Calculated properties

InSe, sheet, +1.6% uniaxial strain along a shortest lattice vector, other dimensions held / r2SCAN / EA 4.38 eV
monoclinic C$_{11}$H$_7$N [P2$_1$], at 6 GPa / HSE06+D3 / longest N–X distance (X = first-shell neighbor) 1.155 Å / (V − V$_0$)/V$_0$ -22.68 %
rhombohedral SrCa$_3$Hf$_4$Sb$_8$ [R$\bar{3}$m] / LAK / density of states within about 0.4 eV of the Fermi energy 0.190 states/eV per atom
orthorhombic MgTiAg$_4$ [Cmmm] / PBEsol / cell volume per atom 16.7 Å3/atom
cubic TaW$_2$Ag [Fm$\bar{3}$m] / r2SCAN (remark: doubtful) / mean Fermi velocity ⟨v$_F$⟩ 2.424 10⁵ m/s
γ-SeO$_2$, -3% biaxial strain in the (001) plane, other dimensions held / HSEsol / theoretical band gap E$_g$ 5.13 eV
tetragonal URhGa$_5$ [P4/mmm] / r2SCAN / density of states within about 0.2 eV of the Fermi energy 0.471 states/eV per atom
orthorhombic La$_3$TaSe$_7$ [Cmcm] / PBEsol / formation enthalpy -1.54 eV per atom
NaHO [P4/nmm] / r2SCAN+D4 / cell volume per atom 10.1 Å3/atom [observed: NaHO (P21/m): volume 10.98 Å³/atom (diffraction)]
trigonal Fe$_2$Ga$_3$ [P$\bar{3}$m1] / r2SCAN (remark: without LO-TO splitting) / highest phonon wavenumber at q = 0 (without LO–TO splitting) 293 cm⁻¹
cubic K$_2$SnCl$_6$ / MACE-MPA-0 (machine-learned potential) / cell volume per atom 29.5 Å3/atom [observed: volume 27.64 Å³/atom (diffraction)]
Cu5Hg2Al [I4/mmm] / r2SCAN+SOC / density of states within about 0.2 eV of the Fermi energy 0.244 states/eV per atom